Calculated properties

- Th3Cu4Si4 (Immm): r²SCAN volume 18.4 Å³/atom
- Mg14HgZnO16 (P4/mmm), temperature: 300, grain: 20: Boltzmann equation in PBEsol mean lattice thermal conductivity at 300 K by the Boltzmann equation in PBEsol 7.35 W/(m K), mean width of the phonons, as a share of their frequency, at 300 K by the Boltzmann equation in PBEsol 1.84 %, mean lattice thermal conductivity in grains of 20 nm at 300 K by the Boltzmann equation in PBEsol 3.79 W/(m K)
- Mo2Co3Si (P63/mmc): r²SCAN+rVV10 width of the hyperbolic range of photon energy 0.00 eV, chroma C* 2, lightness L* 83, redness a* -1, yellowness b* 1, least plasma energy over polarisations 2.82 eV
- SbP2O7 (P21/c): r²SCAN (remark: without LO-TO splitting) highest zone-center phonon 1276 cm-1
- monoclinic Zn3Te2Se (No. 9): r²SCAN+rVV10 volume 26.2 Å³/atom
- monoclinic Mg6Se5S(131) slab (No. 12): r²SCAN+rVV10 ionization potential 5.61 eV
- monoclinic Th4OsBi3(011) slab (No. 13): r²SCAN+rVV10 surface energy 1.03 J/m2
- 3R-AgScO2: G0W0 with the Bethe-Salpeter equation (from r²SCAN) (remark: estimated for the indirect exciton, with the direct one at 4.02 eV) calculated optical gap by G0W0 and the Bethe-Salpeter equation 3.41 eV [experiment: optical gap = 3.8 eV (powder, diffuse reflectance)]
- orthorhombic Cr2Mo3O12: r²SCAN+U, with HSE06's ε∞ highest vibration at Γ, with the longitudinal shift 1013 cm⁻¹, static birefringence 0.124
- tetragonal YMn4Ga4Al4 (No. 139): r²SCAN shear modulus 70 GPa, Young's modulus 163 GPa
- tetragonal SrAg8Al4 (No. 139): r²SCAN calculated band gap 0.00 eV
- tetragonal Ag2InBSe4 (No. 82): G₀W₀@r²SCAN, with spin-orbit coupling where it matters, averaged at 300 K, over all directions mean electron mass by G0W0 0.137 mₑ
- rhombohedral CdPb2As2 (No. 166): the Boltzmann equation for a metal (on r²SCAN's electron-phonon coupling, with PBEsol's spin-orbit correction) mean free path of electrons at 300 K in r2SCAN, with any correction for spin-orbit coupling 3.4 nm, phonon-limited resistivity at 300 K 87.95 μΩ cm, resistivity at 300 K of a square wire 8 nm wide in r2SCAN, with any correction for spin-orbit coupling 113.8 μΩ cm, Drude lifetime of the electrons at 300 K in r2SCAN, with any correction for spin-orbit coupling 4.3 fs, ratio of the highest to the lowest resistivity by direction in r2SCAN, with any correction for spin-orbit coupling 1.05, phonon-limited resistivity at 300 K along the best direction in r2SCAN, with any correction for spin-orbit coupling 86.68 μΩ cm
- monoclinic Zr2Se2S (No. 12): r²SCAN magnetic moment 0.00 μB/atom
- monoclinic Ag2Ga2SeS3 (No. 5): r²SCAN volume 22.3 Å³/atom
- Ca4ZrN4 (P-1): r²SCAN density 3.35 g/cm³, energy above competing phases -7 meV/atom, cohesive energy 5.01 eV/atom
- Nd6IrO12 (R-3): r²SCAN (remark: 4f moments left out; the magnetic order is undecided) magnetic moment 0.16 μB/atom
- cubic Mg3HgTe4 (No. 215): G₀W₀@r²SCAN calculated band gap by G0W0 to which the spectrum is moved 2.49 eV, calculated band gap by G0W0 2.49 eV
- orthorhombic ZrCuGe (No. 62): r²SCAN volume 16.1 Å³/atom
- Y2GaTe (Cmcm): r²SCAN (remark: without scattering by electrons; metallic, and in good metals electrons carry most of the heat; the lattice part leaves out scattering by electrons, so may be too high) lattice thermal conductivity along a at 300 K by the Boltzmann equation in r2SCAN 10.67 W/(m K), lattice thermal conductivity along b at 300 K by the Boltzmann equation in r2SCAN 3.61 W/(m K), lattice thermal conductivity along c at 300 K by the Boltzmann equation in r2SCAN 10.54 W/(m K), mean lattice thermal conductivity with one isotope of each element at 300 K by the Boltzmann equation in r2SCAN 8.45 W/(m K), lattice thermal conductivity in its best direction at 300 K by the Boltzmann equation in r2SCAN 10.67 W/(m K)
- orthorhombic La6CoTl2 (No. 38): r²SCAN+rVV10 volume 30.7 Å³/atom
- tetragonal NaBa2ReO6 (No. 87): r²SCAN magnetic moment 0.00 μB/atom
- monoclinic KCrSnS4 (No. 6): r²SCAN bulk modulus 38 GPa
- orthorhombic NiPdSi2 (No. 26): G₀W₀@r²SCAN lifetime of electrons at 2 eV by G0W0 9.2 fs, inelastic mean free path of electrons at 2 eV by G0W0 6.6 nm, inelastic mean free path of electrons at 5 eV by G0W0 1.7 nm, lifetime of holes at 2 eV by G0W0 12.7 fs, inelastic mean free path of holes at 2 eV by G0W0 2.8 nm
- orthorhombic YFeCo (No. 74): r²SCAN largest atomic moment 2.71 μB, magnetisation 0.75 T, size of the spin polarisation at Fermi level 40 %, lead of parallel spins over the best other order 113 meV per magnetic atom
- trigonal Tm6MnSn2S14 (No. 143): r²SCAN volume 21.3 Å³/atom
- monoclinic LaV3O9 (No. 11): r²SCAN lattice thermal conductivity along a at 300 K by the Boltzmann equation in r2SCAN 1.65 W/(m K), lattice thermal conductivity along b at 300 K by the Boltzmann equation in r2SCAN 2.78 W/(m K), lattice thermal conductivity along c at 300 K by the Boltzmann equation in r2SCAN 1.96 W/(m K), free path beyond which half of the heat is carried at 300 K by the Boltzmann equation in r2SCAN 9.2 nm, mean lattice thermal conductivity with one isotope of each element at 300 K by the Boltzmann equation in r2SCAN 2.10 W/(m K), share of the heat-carrying phonons' scattering that is by four-phonon collisions at 300 K by the Boltzmann equation in r2SCAN 13.0 %
- monoclinic CaPb2UO6(11-1) slab (No. 14): r²SCAN surface energy 0.57 J/m2
- cubic MgZn3O4 (No. 221): DD-r²SCANH with spin-orbit coupling calculated band gap 4.11 eV [experiment: MgZn3O4 (alloy, P63mc): band gap = 3.83 eV (film, optical absorption)]
- trigonal ZnTaO3 (No. 162): HSEsol volume 15.4 Å³/atom
- tetragonal RuIn3 (No. 136): r²SCAN electronic permittivity by r2SCAN 21.70
- ScHf3 (Cmcm), (100) surface: r²SCAN surface energy 1.86 J/m2